r2SCAN+rVV10 run on cubic PtSn2 (111) on cubic ceria (111) (remark: this method failed a lab check: work of separation) finished: W_sep = 0.739 J/m2
DFT-r2SCAN run on niobium digermanide contact on gallium antimonide (110) finished: interface energy = 1.16 J/m2
r2SCAN+rVV10 run on In(101) on LaAlO3(11−20) (rhombohedral perovskite structure) finished: metal–substrate distance = 2.29 Å
DFT-r2SCAN run on dolomite-type BaTi(BO3)2 (space group R-3) finished: volume = 12 Å3/atom; vs experiment: volume 11.92 Å³/atom (diffraction)
r2SCAN+rVV10 run on F-43m CdTe(110) on I-42d CuGaS2(110) finished: W_sep = 0.280 J/m2, shortest nearest-neighbor distance across the interface = 2.60 Å, interfacial dipole = -0.395 eV
r2SCAN+rVV10 run on MgPSe3/zirconium nitride iodide vdW heterojunction finished: interlayer adhesion energy = 13.2 meV/Å^2, d_int = 3.67 Å, interfacial dipole = 0.0231 eV
r2SCAN+rVV10 with HSE06 band edges run on film of cubic cadmium sulfide (110) on orthorhombic Pb2OClF (001), lattice match 2 finished: band offset VBM(CdS) − VBM(Pb2OClF) = 0.663 eV, band offset CBM(CdS) − CBM(Pb2OClF) = -0.563 eV
r2SCAN+rVV10 run on cubic yttrium dihydride (110) on titanium disilicide (010) (Cmcm) finished: W_sep = 2.45 J/m2, shortest nearest-neighbor distance across the interface = 1.98 Å, interfacial contact potential = -1.97 eV
r2SCAN+rVV10 run on rhombohedral bismuth (01-12) on monoclinic Mg3P2O8 (011) (remark: this method failed a lab check: work of separation) finished: W_sep = 0.216 J/m2
r2SCAN+rVV10 run on cubic lithium antimonide (110) on cubic barium stannate (110), lattice match 2 finished: W_sep = 1.54 J/m2, shortest nearest-neighbor distance across the interface = 1.84 Å, interfacial dipole = 0.150 eV
r2SCAN with HSE06 band edges run on TiSi on InAs(001) (remark: this method failed a lab check: a barrier's change between two contacts on one III–V crystal; this method failed a lab check: a barrier's change between two nitrides or other such compounds on Si or Ge) finished: electron Schottky barrier = -0.299 eV, hole Schottky barrier = 0.549 eV
a dielectric-dependent hybrid + spin-orbit coupling run on β-AlGaO3/β-Ga2O3 interface on β-Al0.75Ga1.25O3(−201) (remark: this method failed a lab check: barrier for holes) finished: band offset VBM(β-AlGaO3) − VBM(β-Ga2O3) = -0.206 eV